Simulation summary

* Hf4Zr3N [C2]: r2SCAN formation energy -0.52 eV/atom
* Mn2NF [Cmmm]: r2SCAN formation energy -1.41 eV/atom
* InMo2N3 [P21]: r²SCAN+rVV10 density 7.71 g/cm³, energy above competing phases 18 meV/atom, cohesive energy 5.34 eV/atom, states at Fermi level 0.15 per eV per atom
* Al2MoO6 [P-31m]: HSE06 calculated band gap 2.85 eV
* FTeV [Cmc21]: r²SCAN+rVV10 largest atomic moment 2.23 μB, magnetisation 0.00 T, lead of parallel spins over the best other order -43 meV per magnetic atom
* rock-salt nickel oxide: HSE06 volume 9.1 Å³/atom; vs observed: volume 9.11 Å³/atom (diffraction)
* LaNbO4 [P21/c]: r²SCANh volume 13.7 Å³/atom; vs observed: LaNbO4 (C2/c): volume 13.85 Å³/atom (diffraction)
* Fe2IrMnO6 [R32]: r²SCAN+U density 7.17 g/cm³, energy above competing phases 109 meV/atom, states at Fermi level 0.28 per eV per atom